First-principles data

We ran an optimally tuned hybrid (PBE-based, with a spin-orbit correction) on Lu2TiO5 (No. 63) and found that its computed band gap indirectness (E_dir − Eg) from the optimally tuned hybrid is 0.07 eV.

We ran DFT (r2SCAN) on Nb3SnH (No. 40) and found that its E_f is -0.3 eV per atom.

When neutral v_{O} in Mn4Ta2O9 (No. 165) is calculated with DFT (r2SCAN), the net moment change per monovacancy (ΔM_vac) is 0.00 μ_B.

We ran revTPSS on Ta5Ga2Si (No. 140) and found that its E_f is -0.5 eV per atom.

We ran DFT (r2SCAN) on Ti3Nb2MoB4 (No. 38) and found that its volume is 12 Å³/atom.

We ran r2SCAN+rVV10 on Sc2GeSe4 (No. 227) and found that its computed bandgap is 0.8 eV.

We ran DFT (r2SCAN) on DyMn2SiC (Cmcm) (remark: 4f levels left out) and found that its computed bandgap is 0.0 eV.

We ran the study of a defect in HSE06 (with r2SCAN's lattice and size correction) on Ti on Cd's site in CdBeSe2 (Pna21) and found that its donor level below the CBM (HSE06) is 1.53 eV and its min(ET − EV, EC − ET) for the deepest defect level in HSE06 is 1.28 eV.

We ran hybrid DFT (HSE06) on La3NdO6 (No. 148) and found that its mass density is 6.04 g/cm³ and its energy above the convex hull of competing phases is 19 meV/atom.

We ran DFT (r2SCAN) on LaPd2Pt3 (No. 191) and found that its computed bandgap is 0.0 eV.

We ran DFT (PBEsol) on B20 RuGe (No. 198) and found that its E_f is -0.3 eV per atom.

When Sc2PdAl8(112) surface (No. 123) is calculated with DFT (r2SCAN), the E_surf is 1.4 J m⁻².

When LaIr2As2(112) surface (No. 129) is calculated with r2SCAN+rVV10, the E_surf is 1.2 J m⁻².

We ran DFT (r2SCAN) on Y3Ni7Ge4 (No. 71) and found that its compression modulus is 131 GPa.

When SrZrGe2O7 (P21/c) is calculated with hybrid DFT (HSE06), the computed bandgap is 5.8 eV.

We ran r2SCAN+U on YCrTeO6 (No. 163) and found that its compression modulus is 162 GPa.

We ran r2SCAN+rVV10 on CrTi3Se8 (R-3m) and found that its interlayer sliding barrier is 2.98 meV/Å² and its sliding energy barrier (higher value if there are two interlayer gaps) is 2.98 meV/Å².

We ran hybrid DFT (HSE06) on WSiO5 (No. 15) and found that its net spin moment is 0.0 Bohr magnetons per atom.

We ran DFT (r2SCAN) on Ca4PtCu3(001) surface (No. 25) (remark: on the first side of (001), nearest to Cu) and found that its CO2 dissociation barrier relative to the adsorbed molecule at the r2SCAN level is 1.08 eV, its dissociative chemisorption energy of CO2 with fragments on neighbouring sites at the r²SCAN level is -2.03 eV and its energy of the CO2 dissociation transition state with the r2SCAN functional is -1.30 eV.

When the (11-1) surface of Li3Zn2SbO6 (C2/m) is calculated with DFT (r2SCAN), the valence band maximum below the vacuum level is 6.3 eV.

Measurements on Sr2CaTeO6 (P21/c) find a band gap of 3.75 eV (monoclinic double perovskite, ceramic, UV-vis diffuse reflectance). When Sr2CaTeO6 (P21/c) is calculated with hybrid DFT (HSE06), the computed bandgap is 5.4 eV.

As measured, LiNbO3 (R3c) has an electronic permittivity of 4.5 (single crystal, at 1060 nm, square of refractive index at 1.06 um). We ran DFT (r2SCAN) on ilmenite-type LiNbO3 (R-3) and found that its ε∞ (r2SCAN) is 4.15.

We ran DFT (r2SCAN) on YAgTeS (P21) and found that its volume is 26 Å³/atom.

We ran DFT (r2SCAN) on Sc2TiO5 (Cmc21) and found that its mass density is 3.63 g/cm³, its energy above the convex hull of competing phases is -6 meV/atom and its atomization energy per atom is 7.02 eV per atom.